Computed values

Within PET-OMat-S (machine-learned potential), Y2RuFeSi2 (yttrium ruthenium iron silicide) (P-4m2) (remark: without LO-TO splitting) is found to have a top zone-centre optical mode of 384 cm⁻¹.
Within SevenNet-l3i5 (machine-learned potential), Li2SrTa2O7 (lithium strontium tantalum oxide) (I4/mmm) (-1.2% biaxial strain in the (001) plane) (remark: without LO-TO splitting) is found to have a top zone-centre optical mode of 759 cm⁻¹.
In4SeS3 (P3m1) was studied in PET-OMAD-S+D3(BJ) (machine-learned potential) (remark: without LO-TO splitting), where its top zone-centre optical mode equals 295 cm⁻¹.
Within MACE-MPA-0 (machine-learned potential), the Co-Ru-Ni compound Co2RuNi (Cmmm) (remark: without LO-TO splitting) is found to have a top zone-centre optical mode of 223 cm⁻¹.
Within DFT (PBE), CdHg2SeTe2 (P3m1) (+1.8% shear strain between [1-100] and [11-20]) (remark: without LO-TO splitting) is found to have a top zone-centre optical mode of 148 cm⁻¹.
the Fe-Pd-Pt compound FePdPt2 (P4/mmm) was studied in PET-OMat-S (machine-learned potential) (remark: not the ground state; without LO-TO splitting), where its top zone-centre optical mode equals 205 cm⁻¹.
Within DFT (PBEsol), CuPt-ordered In0.5Ga0.5Sb (R3m) (-1% uniaxial strain along [11-20]) (remark: without LO-TO splitting) is found to have a top zone-centre optical mode of 207 cm⁻¹.
FeSi-type RuSi (P213) was studied in DFT (PBE) (remark: without LO-TO splitting), where its top zone-centre optical mode equals 434 cm⁻¹.
K5AgS3 (potassium silver sulfide) (P-62m) was studied in PET-OMat-S (machine-learned potential) (remark: without LO-TO splitting), where its top zone-centre optical mode equals 245 cm⁻¹.
NaLiAs2F12 (R-3m) was studied in PET-MAD-S 1.6 (machine-learned potential) (remark: without LO-TO splitting), where its top zone-centre optical mode equals 753 cm⁻¹.
rock-salt HfN (Fm-3m) was studied in PET-OMAD-S (machine-learned potential) (remark: without LO-TO splitting), where its top zone-centre optical mode equals 518 cm⁻¹.
the Nb-W compound NbW3 (Fm-3m) was studied in DFT (PBEsol) (remark: without LO-TO splitting), where its top zone-centre optical mode equals 246 cm⁻¹.
NbP (P-6m2) (-2.25% biaxial strain in the (10-10) plane, other dimensions held) was studied in PET-OMAD-S (machine-learned potential) (remark: without LO-TO splitting), where its top zone-centre optical mode equals 404 cm⁻¹. Experimentally, unstrained NbP (I41md) has a highest zone-centre phonon of 391 cm⁻¹ (single crystal, Raman at room temperature).
δ-HAlO2 (Pmn21) (at 10 GPa) was studied in DFT (PBE) (remark: without LO-TO splitting), where its top zone-centre optical mode equals 2099 cm⁻¹. In the lab, HAlO2 (boehmite, orthorhombic, Cmc21) at ambient pressure shows a highest zone-centre phonon of 3290 cm⁻¹ (powder, 300 K, FTIR).
Within GFN1-xTB (tight binding), anatase (TiO2) (+1% uniaxial strain along [110]) (remark: without LO-TO splitting) is found to have a top zone-centre optical mode of 533 cm⁻¹. As measured, unstrained TiO2 (anatase, I41/amd) has a highest zone-centre phonon of 639 cm⁻¹ (powder, Raman).
Within PET-OMAD-S (machine-learned potential), hcp Pt (P63/mmc) (remark: without LO-TO splitting) is found to have a top zone-centre optical mode of 180 cm⁻¹.